First-principles data

crystal	space group	system	experiment	theory	result
SrCd2Sb2	P-3m1	-	-	PET-OMAD-S (machine-learned potential)	elastic stiffness constant C44 9.63 GPa; Hill-averaged Poisson ratio 0.326; polycrystalline longitudinal elastic wave velocity vl 3.165 km/s; speed of sound (shear waves, polycrystal) 1.610 km/s; Debye temperature ΘD from the average sound velocity 173.7 K
hcp Cd	P6₃/mmc	-	C44 18.5 GPa (hexagonal, single crystal, 293 K, isothermal), Poisson's ratio 0.3 (polycrystal, 295 K)	MACE-MPA-0 (machine-learned potential)	elastic stiffness constant C44 2.42 GPa; Hill-averaged Poisson ratio 0.405
Ga₂NP	R3m	-	-	PET-OMAD-S (machine-learned potential)	elastic stiffness constant C44 53.11 GPa; Hill-averaged Poisson ratio 0.279; Vickers hardness predicted by an empirical model 8.469 GPa; polycrystalline longitudinal elastic wave velocity vl 6.087 km/s; speed of sound (shear waves, polycrystal) 3.368 km/s; Debye temperature ΘD from the average sound velocity 448.2 K
SrCuP	P6₃/mmc	-	-	PET-OMAD-S (machine-learned potential)	elastic stiffness constant C44 41.89 GPa; Hill-averaged Poisson ratio 0.212; polycrystalline longitudinal elastic wave velocity vl 5.122 km/s; speed of sound (shear waves, polycrystal) 3.098 km/s; Debye temperature ΘD from the average sound velocity 375.1 K
zinc-blende SiGe	F-43m	-	-	PBEsol	elastic stiffness constant C44 69.68 GPa; Hill-averaged Poisson ratio 0.214; Vickers hardness predicted by an empirical model 8.656 GPa; polycrystalline longitudinal elastic wave velocity vl 6.324 km/s; speed of sound (shear waves, polycrystal) 3.815 km/s; Debye temperature ΘD from the average sound velocity 453.5 K
TaWMoN₃	P3m1	-	-	SevenNet-0 (machine-learned potential)	elastic stiffness constant C44 66.28 GPa; Hill-averaged Poisson ratio 0.374; polycrystalline longitudinal elastic wave velocity vl 6.142 km/s; speed of sound (shear waves, polycrystal) 2.752 km/s; Debye temperature ΘD from the average sound velocity 421.0 K
AuPd₂In	P3m1	-	-	PET-OMat-S (machine-learned potential)	elastic stiffness constant C44 38.32 GPa; Hill-averaged Poisson ratio 0.399; polycrystalline longitudinal elastic wave velocity vl 3.452 km/s; speed of sound (shear waves, polycrystal) 1.414 km/s; Debye temperature ΘD from the average sound velocity 182.3 K
Al₃P₂As	P3m1	-	-	GFN1-xTB (tight binding)	elastic stiffness constant C44 29.79 GPa; Hill-averaged Poisson ratio 0.286; Vickers hardness predicted by an empirical model 5.214 GPa; polycrystalline longitudinal elastic wave velocity vl 6.407 km/s; speed of sound (shear waves, polycrystal) 3.506 km/s; Debye temperature ΘD from the average sound velocity 418.8 K
MgSnN₂	R-3m	-	-	PET-OMat-S (machine-learned potential)	elastic stiffness constant C44 89.94 GPa; Hill-averaged Poisson ratio 0.206; polycrystalline longitudinal elastic wave velocity vl 6.921 km/s; speed of sound (shear waves, polycrystal) 4.213 km/s; Debye temperature ΘD from the average sound velocity 612.9 K
In₃P₂Sb	I-4m2	-	-	PET-OMAD-S (machine-learned potential)	elastic stiffness constant C44 31.37 GPa; Hill-averaged Poisson ratio 0.312; Vickers hardness predicted by an empirical model 3.520 GPa; polycrystalline longitudinal elastic wave velocity vl 4.060 km/s; speed of sound (shear waves, polycrystal) 2.121 km/s; Debye temperature ΘD from the average sound velocity 232.1 K
SrCd₄	I4/mmm	-	-	MACE-MPA-0 (machine-learned potential)	elastic stiffness constant C44 14.64 GPa; Hill-averaged Poisson ratio 0.372
BaFe₂P₂	I4/mmm	-	-	PET-OMAD-S (machine-learned potential)	elastic stiffness constant C44 52.20 GPa; Hill-averaged Poisson ratio 0.220; polycrystalline longitudinal elastic wave velocity vl 5.011 km/s; speed of sound (shear waves, polycrystal) 3.004 km/s; Debye temperature ΘD from the average sound velocity 382.8 K
K	Im-3m	at 6 GPa	K (Im-3m) at ambient pressure: C44 1.88 GPa (single crystal, 298 K, adiabatic), Poisson's ratio 0.381 (Voigt-Reuss-Hill average of measured elastic constants), longitudinal speed of sound 2600 m/s, transverse speed of sound 1.22 km/s (293 K); K (bcc, Im-3m) at ambient pressure: Debye temperature 91 K	PBEsol	elastic stiffness constant C44 6.32 GPa; Hill-averaged Poisson ratio 0.426; polycrystalline longitudinal elastic wave velocity vl 3.987 km/s; speed of sound (shear waves, polycrystal) 1.428 km/s; Debye temperature ΘD from the average sound velocity 140.9 K
HfTiN₂	R3m	-	-	PET-OMat-S (machine-learned potential)	elastic stiffness constant C44 71.60 GPa; Hill-averaged Poisson ratio 0.315; polycrystalline longitudinal elastic wave velocity vl 6.148 km/s; speed of sound (shear waves, polycrystal) 3.197 km/s; Debye temperature ΘD from the average sound velocity 447.6 K
NbRuCo2	P4/mmm	-	-	SevenNet-l3i5 (machine-learned potential)	elastic stiffness constant C44 58.46 GPa; Hill-averaged Poisson ratio 0.414; polycrystalline longitudinal elastic wave velocity vl 5.218 km/s; speed of sound (shear waves, polycrystal) 1.994 km/s; Debye temperature ΘD from the average sound velocity 284.6 K
scheelite-type PbWO₄	-	-	-	PBEsol	elastic stiffness constant C44 23.20 GPa; Hill-averaged Poisson ratio 0.349; polycrystalline longitudinal elastic wave velocity vl 3.566 km/s; speed of sound (shear waves, polycrystal) 1.719 km/s; Debye temperature ΘD from the average sound velocity 234.2 K
TiCuAl2	P-6m2	-	-	PET-MAD-S 1.6 (machine-learned potential)	elastic stiffness constant C44 82.74 GPa; Hill-averaged Poisson ratio 0.260; polycrystalline longitudinal elastic wave velocity vl 6.154 km/s; speed of sound (shear waves, polycrystal) 3.507 km/s; Debye temperature ΘD from the average sound velocity 473.6 K
Al₄P₃As	R3m	-	-	GFN1-xTB (tight binding)	elastic stiffness constant C44 30.89 GPa; Hill-averaged Poisson ratio 0.280; Vickers hardness predicted by an empirical model 5.364 GPa; polycrystalline longitudinal elastic wave velocity vl 6.606 km/s; speed of sound (shear waves, polycrystal) 3.650 km/s; Debye temperature ΘD from the average sound velocity 435.7 K
PdS	P42/mmc	-	-	PET-OMAD-S (machine-learned potential)	elastic stiffness constant C44 13.64 GPa; Hill-averaged Poisson ratio 0.419; polycrystalline longitudinal elastic wave velocity vl 4.538 km/s; speed of sound (shear waves, polycrystal) 1.690 km/s; Debye temperature ΘD from the average sound velocity 216.5 K
NbSiC₂	P-4m2	-	-	SevenNet-0 (machine-learned potential)	elastic stiffness constant C44 55.16 GPa; Hill-averaged Poisson ratio 0.360; polycrystalline longitudinal elastic wave velocity vl 6.846 km/s; speed of sound (shear waves, polycrystal) 3.204 km/s; Debye temperature ΘD from the average sound velocity 464.2 K
rock-salt ScS	Fm-3m	-	-	LDA	elastic stiffness constant C44 37.75 GPa; Hill-averaged Poisson ratio 0.271; polycrystalline longitudinal elastic wave velocity vl 7.305 km/s; speed of sound (shear waves, polycrystal) 4.097 km/s; Debye temperature ΘD from the average sound velocity 531.6 K
wurtzite InN	P6₃mc	-3% isotropic strain within the (0001) plane	InN (P63mc): C44 55 GPa (film, grazing-incidence inelastic x-ray scattering)	PBEsol	elastic stiffness constant C44 41.21 GPa; E_strained − E_unstrained 23.67 meV per atom; mean in-plane normal stress in the tension-positive convention -8.210 GPa; Hill-averaged Poisson ratio 0.352; polycrystalline longitudinal elastic wave velocity vl 5.628 km/s; speed of sound (shear waves, polycrystal) 2.686 km/s
HfTaNb2N4	P-6m2	-	-	PET-MAD-S 1.6 (machine-learned potential)	elastic stiffness constant C44 175.7 GPa; Hill-averaged Poisson ratio 0.203; polycrystalline longitudinal elastic wave velocity vl 6.551 km/s; speed of sound (shear waves, polycrystal) 4.001 km/s; Debye temperature ΘD from the average sound velocity 594.4 K
Ti₂RuC	P6₃/mmc	-	-	MACE-MPA-0 (machine-learned potential)	elastic stiffness constant C44 17.25 GPa; Hill-averaged Poisson ratio 0.379; polycrystalline longitudinal elastic wave velocity vl 6.009 km/s; speed of sound (shear waves, polycrystal) 2.650 km/s; Debye temperature ΘD from the average sound velocity 382.0 K
TaV₂N₃	P-6m2	-	-	PBEsol	elastic stiffness constant C44 261.5 GPa; Hill-averaged Poisson ratio 0.203; polycrystalline longitudinal elastic wave velocity vl 8.451 km/s; speed of sound (shear waves, polycrystal) 5.157 km/s; Debye temperature ΘD from the average sound velocity 809.7 K
Hg₂ZnTe₃	I-4m2	-	-	Stillinger-Weber (force field)	elastic stiffness constant C44 17.68 GPa; Hill-averaged Poisson ratio 0.344; polycrystalline longitudinal elastic wave velocity vl 3.006 km/s; speed of sound (shear waves, polycrystal) 1.464 km/s; Debye temperature ΘD from the average sound velocity 154.6 K
TiTc	Pm-3m	-	-	PBEsol	elastic stiffness constant C44 66.17 GPa; Hill-averaged Poisson ratio 0.332; polycrystalline longitudinal elastic wave velocity vl 6.305 km/s; speed of sound (shear waves, polycrystal) 3.165 km/s; Debye temperature ΘD from the average sound velocity 434.3 K
Ga₂AlP₂Sb	P3m1	-	-	PET-OMAD-S (machine-learned potential)	elastic stiffness constant C44 32.83 GPa; Hill-averaged Poisson ratio 0.276; Vickers hardness predicted by an empirical model 5.428 GPa; polycrystalline longitudinal elastic wave velocity vl 5.221 km/s; speed of sound (shear waves, polycrystal) 2.905 km/s; Debye temperature ΘD from the average sound velocity 339.9 K
Cu3Au-type TaIr₃	-	-	-	PBEsol	elastic stiffness constant C44 276.9 GPa; Hill-averaged Poisson ratio 0.238; polycrystalline longitudinal elastic wave velocity vl 5.559 km/s; speed of sound (shear waves, polycrystal) 3.260 km/s; Debye temperature ΘD from the average sound velocity 439.6 K
CdZn2S3	I-4m2	-	-	PET-OMAD-S (machine-learned potential)	elastic stiffness constant C44 36.94 GPa; Hill-averaged Poisson ratio 0.329; polycrystalline longitudinal elastic wave velocity vl 4.854 km/s; speed of sound (shear waves, polycrystal) 2.450 km/s; Debye temperature ΘD from the average sound velocity 296.8 K
In₂AlP₂As	I-4m2	-	-	PET-OMAD-S (machine-learned potential)	elastic stiffness constant C44 40.00 GPa; Hill-averaged Poisson ratio 0.299; Vickers hardness predicted by an empirical model 4.629 GPa; polycrystalline longitudinal elastic wave velocity vl 4.905 km/s; speed of sound (shear waves, polycrystal) 2.624 km/s; Debye temperature ΘD from the average sound velocity 300.6 K
ZrSiO	P4/nmm	-	-	PET-OMAD-S (machine-learned potential)	elastic stiffness constant C44 95.59 GPa; Hill-averaged Poisson ratio 0.241; polycrystalline longitudinal elastic wave velocity vl 7.487 km/s; speed of sound (shear waves, polycrystal) 4.373 km/s; Debye temperature ΘD from the average sound velocity 614.2 K